Simulation summary

When the (001) surface of TlNbF8 (P-1) is calculated with r²SCAN+rVV10, the semilocal ionisation energy is 10.41 eV and the semilocal electron affinity is 7.04 eV.
When a (001)-oriented Hg3(BF4)2S2 surface (I-4) is calculated with r²SCAN+rVV10 (remark: the crystal distorts in a learned potential), the semilocal ionisation energy is 9.76 eV and the semilocal electron affinity is 8.86 eV.
We ran r²SCAN+rVV10 on a (11-20)-oriented Al2Si7C7N2 surface (P3m1) (against: TiO2) and found that its semilocal ionisation energy is 5.13 eV and its semilocal electron affinity is 4.55 eV.
When the (001) surface of NaLi10Ca4NbSi4S20 (I-42m) is calculated with r²SCAN+rVV10 (remark: from the mean of two faces 1.1 eV apart), the semilocal ionisation energy is 6.20 eV and the semilocal electron affinity is 4.21 eV.
We ran r²SCAN+rVV10 on a (10-10)-oriented NaLi2SF surface (P6_3/mmc) and found that its semilocal ionisation energy is 4.66 eV and its semilocal electron affinity is 0.92 eV.
We ran r²SCAN+rVV10 on a (100)-oriented K3Al2SbTe3 surface (C2) (atoms: as cut) and found that its semilocal ionisation energy is 2.22 eV and its semilocal electron affinity is 0.28 eV.
We ran r²SCAN+rVV10 on a (001)-oriented matlockite-type lead fluoride iodide surface (against: water) and found that its semilocal ionisation energy is 6.56 eV and its semilocal electron affinity is 4.42 eV.
When a (100)-oriented InSbO2F4 surface (P2_1/c) is calculated with r²SCAN+rVV10 (remark: from the mean of two faces 1.8 eV apart), the semilocal ionisation energy is 7.96 eV and the semilocal electron affinity is 5.95 eV.
We ran r²SCAN+rVV10 on a (001)-oriented Li2CdSiSe4 surface (I-42m) (against: water) (remark: about 1.3 eV more on a face of like energy) and found that its semilocal ionisation energy is 4.80 eV and its semilocal electron affinity is 2.29 eV.
We ran r²SCAN+U+rVV10 on the (0001) surface of Mn2O3(SeO4) (P-3) (remark: about 0.7 eV less on a face of like energy) and found that its semilocal ionisation energy is 8.67 eV and its semilocal electron affinity is 7.22 eV.
We ran r²SCAN+rVV10 on a (100)-oriented Li10Ca4CdSi5S20 surface (I222) (remark: a learned potential puts a cut that couldn't be used 0.23 J/m² lower; the crystal distorts in a learned potential) and found that its semilocal ionisation energy is 6.78 eV and its semilocal electron affinity is 4.77 eV.
When the (0001) surface of Rb3MgScHfO6 (P-6c2) is calculated with r²SCAN+rVV10, the semilocal ionisation energy is 1.35 eV and the semilocal electron affinity is -2.96 eV.
We ran r²SCAN+rVV10 on a (001)-oriented Rb2ScCuP2 surface (P-4m2) and found that its semilocal ionisation energy is 1.38 eV and its semilocal electron affinity is -0.02 eV.
We ran r²SCAN+rVV10 on a (100)-oriented Hg2SO3F4 surface (P2_1/c) and found that its semilocal ionisation energy is 8.38 eV and its semilocal electron affinity is 6.83 eV.
When a (001)-oriented ordered Ba0.5Sr0.5Be2N2 surface (I4/mcm) is calculated with r²SCAN+rVV10, the semilocal ionisation energy is 1.18 eV and the semilocal electron affinity is -0.22 eV.
When a (001)-oriented KMgAs surface (P4/nmm) is calculated with r²SCAN+rVV10, the semilocal ionisation energy is 2.14 eV and the semilocal electron affinity is 0.33 eV.
When a (010)-oriented WSiS4 surface (Pca2_1) (against: water) is calculated with r²SCAN+rVV10, the semilocal ionisation energy is 5.80 eV and the semilocal electron affinity is 3.77 eV.
We ran r²SCAN+rVV10 on a (0001)-oriented ordered Cs1.5Na0.5WS4 surface (P-3m1) (against: water) and found that its semilocal ionisation energy is 5.73 eV and its semilocal electron affinity is 3.41 eV.
When a (100)-oriented cubic caesium potassium antimonide surface is calculated with r²SCAN+rVV10, the semilocal ionisation energy is 1.77 eV and the semilocal electron affinity is 0.01 eV. As measured, CsK2Sb (Fm-3m) has an ionisation energy of 1.93 eV (film, photoemission spectral response) and an electron affinity of 1.1 eV.
We ran r²SCAN+rVV10 on the (0001) surface of MgGeTeO6 (P-31c) and found that its semilocal ionisation energy is 7.16 eV and its semilocal electron affinity is 3.61 eV.
We ran r²SCAN+rVV10 on a (10-14)-oriented TlIn2(BO3)3 surface (P-3c1) and found that its semilocal ionisation energy is 7.50 eV and its semilocal electron affinity is 5.05 eV.
When a (001)-oriented YCd(OH)3Cl2 surface (P2_1/m) is calculated with r²SCAN+rVV10, the semilocal ionisation energy is 8.23 eV and the semilocal electron affinity is 6.47 eV.
When a (0001)-oriented ordered Hg0.25Cd0.75ClF surface (P-3m1) is calculated with r²SCAN+rVV10 (remark: the crystal distorts in a learned potential), the semilocal ionisation energy is 7.97 eV and the semilocal electron affinity is 5.26 eV.
We ran r²SCAN+rVV10 on a (001)-oriented LiIn2SbTe2 surface (I-4m2) (against: TiO2) and found that its semilocal ionisation energy is 4.53 eV and its semilocal electron affinity is 3.73 eV.